Computed values

At the HSE06 hybrid DFT level, the (11-20) surface of SrRhO6I in P312, No. 149 (5.2 Å thick film) shows a computed smallest direct gap of 2.564 eV. At the DFT (PBEsol) level, the (100) surface of CeTiGe in P4/nmm, No. 129 (6.0 Å thick film) shows a work function of 3.4 eV. At the r²SCAN+SOC level, a neutral Au vacancy in HfAuZn4 in P6/mmm (36-atom cell, from the pure elements) shows a defect formation energy of 1.8 eV. At the PBEsol+SOC level, erbium on the titanium site (Er_Ti) in geikielite (MgTiO3) (substitution level 1/8) (remark: doubtful) shows a net spin moment of the cell of 3.841 μB, a largest spin moment on one atom of 2.943 μB and a largest orbital moment on one atom, in size of 2.889 μB. According to r2SCAN meta-GGA, the (010) surface of LaY2ScO6 in Cm, No. 8 (7.4 Å thick film) has an electron affinity of 1.1 eV. According to PBEsol+DMFT, Zr3Ti3CoSe2 in P31m, No. 157 has a largest lasting moment of a d shell in the paramagnet of 0.145 μB and a largest instantaneous moment of a d shell of 1.625 μB. At the PBEsol+DMFT level, Fe13Si3 in Pm-3m, No. 221 shows a largest lasting moment of a d shell in the paramagnet of 2.209 μB and a largest instantaneous moment of a d shell of 2.525 μB. According to r²SCAN+SOC, a neutral silicon interstitial (Si_i) in Sr2MgPd4Si3 in P-4m2, No. 115 (vs. pure elements, 40 atoms/cell) (remark: doubtful: it includes the strain energy of another functional's geometry) has a defect formation energy of 1.3 eV. According to r2SCAN meta-GGA, the (11-20) surface of AlBNP in P3m1, No. 156 (4.7 Å thick film) has an ionization energy of 5.6 eV. In experiments on CoPd3 (alloy, Fm-3m), the saturation moment per atom is 0.85 μB (magnetic induction). At the DFT-LDA level, CoPd3 in C2/m, No. 12 shows a net moment of 0.7 μB/atom. At the DFT (PBEsol) level, the (11-20) surface of ordered Mg0.25Cd0.25Hg0.5Te in R3m, No. 160 (11.5 Å thick film) shows an ionization energy of 5.1 eV. According to DFT (PBEsol), the (010) surface of Sc3Hf2NbN6 in C2/m (4.7 Å film) has a work function of 3.0 eV. At the r2SCAN meta-GGA level, gallium on the germanium site (Ga_Ge) (site 3 of 3) in ordered Ge0.75Si0.25 in Pmma, No. 51 (substitution level 1/24) shows a substitution energy of 0.3 eV. At the r2SCAN meta-GGA level, the (11-20) surface of CsO3Cl in R3m, No. 160 (12.7 Å thick film) shows an ionization energy of 6.6 eV. According to HSE06 hybrid DFT, Co4Pd3 in P3m1, No. 156 has a density of states within about 0.4 eV of the Fermi level of 0.438 states/eV per atom, a spin polarisation near the Fermi level of -48.66 % and a largest spin moment on one atom of 2.286 μB. According to r²SCAN+rVV10, LiSr3IrO6 in R-3c, No. 167 has a density of states within about 0.4 eV of the Fermi level of 0.308 states/eV per atom, a spin polarisation near the Fermi level of -93.82 % and a largest spin moment on one atom of 0.953 μB. At the r2SCAN meta-GGA level, the (110) surface of Sr4YTe5 in I4/m, No. 87 (14.5 Å thick film) shows a density of states within about 0.2 eV of the Fermi level of 0.323 states/eV per atom. According to DFT (PBEsol), FeCoPt2 in Cm, No. 8 has a bulk modulus of 241 GPa. According to DFT (PBEsol), the (110) surface of AlBiS2 in P2/c, No. 13 (9.6 Å thick film) has an electron affinity of 4.9 eV. According to N12, the (10-10) surface of V3Mo2Cr4 in P-3m1, No. 164 (7.2 Å thick film) has a density of states within about 0.2 eV of the Fermi level of 1.064 states/eV per atom. According to rev-vdW-DF2, the (001) surface of WSi in P4/nmm, No. 129 (11.2 Å thick film) (remark: doubtful: it includes the strain energy of another functional's geometry) has a surface energy of 4.4 J/m2. At the PET-MAD-S 1.6 (machine-learned potential) level, a 2D slab of ScInSb6Se8Te4 shows an energy of mixing from ScSb3Se4Te2 and InSb3Se4Te2 as such sheets of 2.380 meV/atom. At the HISS level, Ta2NbWC3 in R3m, No. 160 shows a density of states within about 0.2 eV of the Fermi level of 0.294 states/eV per atom. According to r2SCAN meta-GGA, yttrium on the scandium site (Y_Sc) in ScGaAlN3 in Cmc21, No. 36 (substitution level 1/4) has a lattice constant a of 3.280 Å, a lattice constant b of 17.53 Å, a lattice constant c of 5.051 Å, a mean distance from the doped site to its 4 nearest neighbours of 2.220 Å and a change in volume per atom of 1.896 %.